Computed values

Formula, Space group, System, Method, Remark, Result, observed
ordered In0.25Ga0.75As, "P-4m2, #115", -, DFT-PBEsol, -, bulk modulus B 63 GPa, -
La4AgGaO8, "C2/m, #12", -, SevenNet-0+D3(BJ) (machine-learned potential), -, minimum optical phonon frequency ω_min at the Γ point (imaginary modes negative) -89.89 cm^-1, -
beta′-MgAg, -, -, DFT (LDA), -, formation enthalpy -0.3 eV per atom, "formation enthalpy -36.9 kJ/mol (at 273 K, by solution calorimetry)"
ordered Ba0.5Sr0.5ZrO3, "Amm2, #38", -, PW91, "doubtful: the cells may differ in a second way, such as a distortion that only some of them made, so their differences needn't come from the stated change", calculated energy band gap 3.2 eV, -
rock salt hafnium nitride, -, -, revPBE, -, DOS near E_F (about ±0.2 eV) 0.316 states/eV per atom; ⟨v_F⟩ 10.52 10⁵ m/s, -
BaPtSb, "P-6m2, #187", -, PET-MAD-S 1.6 (machine-learned potential), -, volume 30 Å^3/atom, -
cubic lead titanate, "Pm-3m, #221", Pmmm initial structure, DFT-PBEsol, -, energy relative to the I4/m phase -3.89 meV/atom, -
HfZr2NbSi4, "Pmm2, #25", -, DFT-PBE, -, DOS near E_F (about ±0.2 eV) 0.492 states/eV per atom, -
CuLi2Sn, "Fm-3m, #225", -, PET-OMat-S (machine-learned potential), without LO-TO splitting, highest Γ-point phonon frequency 369 cm^-1, -
InGa5N6, "Cm, #8", +2% isotropic strain within the (001) plane, HSE06@PBE, -, calculated smallest direct gap 2.031 eV, -
VNi2, "I4/mmm, #139", -, DFT-PBE, -, DOS near E_F (about ±0.2 eV) 0.778 states/eV per atom; ⟨v_F⟩ 2.315 10⁵ m/s; second-order elastic constant C11 228.9 GPa; second-order elastic constant C12 237.0 GPa; second-order elastic constant C13 141.1 GPa; second-order elastic constant C33 352.3 GPa, -
ordered Zn0.5Cd0.5Se0.5Te0.5, "Pmm2, #25", "uniaxially strained by +2% along [010], zero transverse strain", GLLB-SC, -, harmonic average of the effective mass of holes over crystal directions 0.224 mₑ, -